Calculated properties

t-HfO₂
functional: GW (G0W0 from LDA)
computed band gap E_g: 6.50 eV
experiment: HfO2 (monoclinic, P21/c): band gap = 6.0 eV (approximate)

La₄N₃F₃ (space group #10)
functional: HSEsol
computed band gap E_g: 1.85 eV

PbZrSr₂O₆ (space group #83)
functional: HSE06@PBE
computed band gap E_g: 3.00 eV

MoTiLi₂O₆ (space group #123)
functional: PBEsol+U
remark: doubtful: so small a gap may close between the k-points
computed band gap E_g: 0.06 eV

Al₅GaP₆ (space group #156), on the lattice of GaAl5As6
functional: HSE06@PBE
computed band gap E_g: 2.21 eV

half-Heusler SnNiHf
functional: MS2
computed band gap E_g: 0.40 eV
experiment: band gap = 0.49 eV (roughly, above 200 K, from the activation of conduction, on a single crystal)

Cd₂Rb₂Cl₃I₃ (space group #115), on the lattice of Cs2Cd2Cl3I3
functional: HSE06
computed band gap E_g: 1.32 eV

ZnS (space group #186), started as P63mc (form 1)
functional: optB88-vdW
computed band gap E_g: 2.35 eV
experiment: ZnS (F-43m): band gap = 3.7 eV (295 K, optical transmission)

GeCo (space group Pm-3m), spins ferromagnetic
functional: PBEsol
computed band gap E_g: 0.00 eV
experiment: GeCo (P213): band gap = 0 eV (metallic, no gap)

RuCoSi2 (space group P4/mmm)
functional: PW91
computed band gap E_g: 0.00 eV

corundum-type Mg4Ta2O9 (space group P-3c1), -2.4% biaxial strain in the (11-20) plane
functional: optB88-vdW
computed band gap E_g: 4.18 eV

InGa₂P₂As (space group #156), at 6 GPa
functional: PBE
computed band gap E_g: 0.61 eV